## V3Mo2Cr4 (P-3m1), (10-10) surface, 14.4 Å film
HSE06 results
calculated Eg: 0.00 eV

## TiSnSSe3 (Cm)
HSE06+D3(BJ) results
calculated Eg: 0.00 eV

## YSc3AlN5 (Imm2)
GW (G0W0 from r²SCAN) results
calculated Eg: 1.21 eV

## Pb3Hg3SeTe5 (Cm)
MN12-SX results
calculated Eg: 1.10 eV

## CrPdAs (chromium palladium arsenide) (Pnma), (010) face, film thickness 7.5 Å
HSE06 results
calculated Eg: 0.00 eV

## RhPtPd4, (001) film, about 13 Å thick (on the ordered crystal's own axes), with Cu for the outermost Pd
PBEsol results
calculated Eg: 0.00 eV

## SrSiAs2(110) surface (I-42d), film thickness 12.6 Å
N12-SX results
calculated Eg: 1.58 eV

## intermetallic Ir5Rh4Co (P4/mmm)
HSE06 results
calculated Eg: 0.00 eV

## ordered Si1.5Ge0.5C(100) surface (Pmn2_1), film thickness 9.3 Å
r2SCAN results
calculated Eg: 0.37 eV

## GeSi2 (I41/amd)
optPBE-vdW results
calculated Eg: 0.57 eV

## Hf3TiV6Mo4 (Cm)
HSE06 results
calculated Eg: 0.00 eV

## ZrP2O6F2 (P-3m1), 2D form, 2 layers thick
LDA results
calculated Eg: 4.23 eV

## MgZn4Se4Te (Imm2), (010) surface, 8.2 Å film
HSE06 results
calculated Eg: 2.58 eV

## ScAgSe2 (scandium silver selenide) (P2_12_12_1), (001) face, film thickness 13.1 Å
HSE06 results
calculated Eg: 1.73 eV

## La6GeSe5 (C2/m), (010) surface, 19.3 Å film
HSE06 results
calculated Eg: 0.00 eV

## TlNiGaF6 (P312), (11-20) surface, 7.8 Å film
PBEsol results
calculated Eg: 0.99 eV

## intermetallic Ti2NiAu(110) surface (P4mm), film thickness 4.5 Å
r2SCAN results
calculated Eg: 0.00 eV

## intermetallic Cs3K2AgBi2 (C2/m)
r2SCAN results
calculated Eg: 0.92 eV

## ZnAs2 (P43212), (001) surface, 4.8 Å film
HSEsol results
calculated Eg: 1.93 eV
measured: bulk ZnAs2 (P21/c): band gap = 1.05 eV (a direct gap, at an unstated temperature, from exciton absorption spectra)

## AgSnMnTe3 (silver tin manganese telluride), slab model of the (001) surface, film thickness ~9 Å, plane indexed on the ordered lattice
PBEsol results
calculated Eg: 0.00 eV

## Au2Sn (I4/mmm), (101) surface, 17.0 Å film
LDA results
calculated Eg: 0.00 eV

## ordered Zr5Mo0.5W0.5 (P-1)
HSE06 results
calculated Eg: 0.00 eV

## HfZrPd2Ge2 (Cm)
HSE06 results
calculated Eg: 0.00 eV

## TaNi (P4/nmm), (001) surface, 11.5 Å film
r²SCAN+rVV10 results
calculated Eg: 0.00 eV

## Hf4CoP (hafnium cobalt phosphide) (P4/mcc)
HSE06 results
calculated Eg: 0.00 eV

## hexagonal Ti3Sn(10-11) surface, film thickness 6.9 Å
PBEsol results
calculated Eg: 0.00 eV

## AgTaO3 (silver tantalate) (P4/mbm), (100) face, film thickness 11.0 Å
HSE06 results
calculated Eg: 3.87 eV

## Y4Ag2InGa (R-3m), (11-20) surface, 7.7 Å film
LDA results
calculated Eg: 0.00 eV

## Pb3Sn2STe4 (R3m)
HSE06 results
calculated Eg: 0.82 eV

## LuTlPo2(11-20) surface (R-3m), film thickness 8.8 Å
HSE12s results
calculated Eg: 1.50 eV

## Ti2MoP2 (P4/mbm)
HSE06 results
calculated Eg: 0.00 eV

## fluorite-type AuIn2(311) surface, film thickness 7.9 Å
HSE06 results
calculated Eg: 0.00 eV
measured: bulk AuIn2 (Fm-3m): band gap = 0 eV (a metal, no gap)